First-principles data

r2SCAN+rVV10 predicts that TaI4Br (space group P-1) has a volume per atom of 37.8 Å3/atom.

r2SCAN+rVV10 predicts that TlBi3O4I2 (space group Amm2) has a magnetization M of 0.00 Bohr magnetons per atom.

r2SCAN meta-GGA gives EuRh3C (space group Pm-3m) a magnetization M of 0.00 Bohr magnetons per atom.

r2SCAN meta-GGA predicts that Y4ScNi2Bi (space group I4/mcm) (element: F) has a calculated bandgap of the F-filled structure of 0.00 eV.

DFT (PBE) predicts that PuMg2Si2 (space group I4/mmm) has a magnetization M of 0.00 Bohr magnetons per atom.

r2SCAN+rVV10 predicts that Cs2CdI2Cl4 (space group P4/mmm) has a magnetization M of 0.00 Bohr magnetons per atom.

r2SCANh gives Li5ReO6 (space group C2/m) a calculated direct gap Eg^dir of 3.57 eV, a calculated band gap in the presence of spin-orbit coupling of 3.40 eV, a volumetric mass density of 5.17 g/cc and a signed distance to the hull of all other phases (positive above) of -114 meV/atom.

DFT (PBE) gives BeCrBO4 (space group C2/m) a bulk modulus K of 214 GPa.

r2SCAN meta-GGA predicts that La2NiAu (space group Pmma) has a bulk modulus K of 65 GPa.

HSE06 hybrid DFT gives Li3NbSe4 (space group P-43m) an E_f of -1.15 eV/atom.

HSE06 hybrid DFT predicts that KCdAs (space group P4/nmm) has a calculated direct gap Eg^dir of 0.90 eV.

r2SCAN meta-GGA predicts that LiMnCuGe (space group F-43m) has an E_f of -0.17 eV/atom.

DD-r2SCANH with spin-orbit coupling predicts that Ca2ZnH6 (space group Fm-3m) has a DD-r²SCANH direct–fundamental gap difference Eg,dir − Eg of 0.00 eV.

r2SCAN meta-GGA gives Mn5PtGa2O12 (space group Immm) an E_f of -1.74 eV/atom.

the RPA on formation and cohesion (on PBE's orbitals) predicts that B2 TiNi (space group Pm-3m) has a RPA-calculated E_form of -0.34 eV/atom and an atomisation energy per atom within the random phase approximation (RPA) of 4.54 eV/atom. Measurements on it find a formation enthalpy of -15.9 kcal/mol, or -0.345 eV/atom (CsCl type, 298 K).

r2SCAN+rVV10 predicts that CuSeO4·H2O (space group P-1) has a magnetization M of 0.00 Bohr magnetons per atom.

r2SCAN meta-GGA predicts that cubic perovskite CsHgF3 (space group Pm-3m) has a volumetric mass density of 6.72 g/cc, a signed distance to the hull of all other phases (positive above) of -15 meV/atom and an atomisation energy per atom of 2.96 eV/atom.

r2SCAN, Reuss's bound at 300 K gives NaGa4 (space group I4/mmm) a bulk modulus in the Reuss approximation at room temperature from the r2SCAN meta-GGA of 46.4 GPa.

r2SCAN meta-GGA predicts that NH4VHCl2 (space group P21/m) has a maximum local moment m_max of 1.82 μB, a magnetization of 0.00 T and an E(lowest non-FM order) − E(FM) of -250 meV per magnetic atom.

r2SCAN meta-GGA gives RbBaAuC4 (space group R3m) a volume per atom of 30.4 Å3/atom.

DFT (PBE) predicts that CsSmMgTe3 (space group Cmcm) has an E_f of -1.25 eV/atom.

DFT (PBE) gives ErRuSn (space group Imm2) (remark: 4f levels left out) a calculated bandgap energy of 0.00 eV.

r2SCAN meta-GGA gives AgBi2VO6 (space group Cc) a bulk modulus K of 54 GPa.

r2SCAN meta-GGA gives Y2MgGa2 (space group P4/mbm) a volumetric mass density of 4.86 g/cc, a signed distance to the hull of all other phases (positive above) of 18 meV/atom, an atomisation energy per atom of 3.76 eV/atom and a density of states at the Fermi level of 0.58 per eV per atom.

r2SCAN meta-GGA predicts that Eu2(CN2)F2 (space group P-3m1) has a volumetric mass density of 5.48 g/cc, a signed distance to the hull of all other phases (positive above) of 2 meV/atom and an atomisation energy per atom of 5.62 eV/atom.

r2SCAN+rVV10 predicts that La(CN2)F (space group P21/m) has a volumetric mass density of 4.95 g/cc, a signed distance to the hull of all other phases (positive above) of -27 meV/atom and an atomisation energy per atom of 6.42 eV/atom.

DFT (PBE) predicts that Zn2MnO4 (space group Imma) has an E_f of -1.52 eV/atom.

r2SCAN+U gives Magnéli phase V3O5 (space group P2/c) an E_f of -2.52 eV/atom. When it is measured, the formation enthalpy is -1979 kJ/mol (powder, 298.15 K, combustion calorimetry).

r2SCANh gives Pb2ZnTeO6 (space group R3) a volume per atom of 12.9 Å3/atom.

r2SCAN meta-GGA predicts that TaW6Ge (space group P4/mmm) (non-spin-polarized) has an elastic shear modulus of 121 GPa and a Young's modulus of elasticity of 317 GPa.

r2SCAN meta-GGA gives Y5Pt2In4 (space group Pbam) an E_f of -0.95 eV/atom.

r2SCAN meta-GGA gives ZrTa3N3 (space group P63mc) a volume per atom of 12.2 Å3/atom.